Crystal  Space group  System  Functional  Remark  Result  measured
BeCd3Te3S  Cm  -  PET-MAD-S 1.6 (machine-learned potential)  -  formation energy -0.62 eV/atom  -
HfTiNbAu  P4mm  -  PBEsol  -  resistivity times mean free path, ρλ (mean over directions) 8.349 10⁻¹⁶ Ω m²; resistivity times mean free path, ρλ (in the basal plane) 7.335 10⁻¹⁶ Ω m²; resistivity times mean free path, ρλ (along c) 11.54 10⁻¹⁶ Ω m²; Poisson's ratio (Hill average) 0.354; longitudinal speed of sound in a polycrystal 4.233 km/s; transverse speed of sound in a polycrystal 2.011 km/s  -
SnSi7  I-42m  -  PBEsol  without LO-TO splitting  highest zone-center phonon frequency 499 cm-1  -
KAg2PS4  I-42m  -  r2SCAN  -  volume 22.6 Å³/atom  volume = 22.56 Å³/atom (diffraction)
gallium bismuthide (GaBi)  Fm-3m  -  r2SCAN  -  volume 26.1 Å³/atom  -
InGaN2  Cm  -  PET-OMAD-S (machine-learned potential)  -  bulk modulus 151 GPa  -
α-PbO2-type germania  -  applied [001]–[010] shear of +1.8%  PBEsol  without LO-TO splitting  highest zone-center phonon frequency 785 cm-1  unstrained GeO2 (rutile, P42/mnm): highest zone-centre phonon = 870 cm⁻¹ (single crystal, B2g, Raman)
Sr3BPO3  P63/mmc  with the lattice vectors of Ba3BPO3  PBEsol  -  theoretical smallest direct gap 1.642 eV  -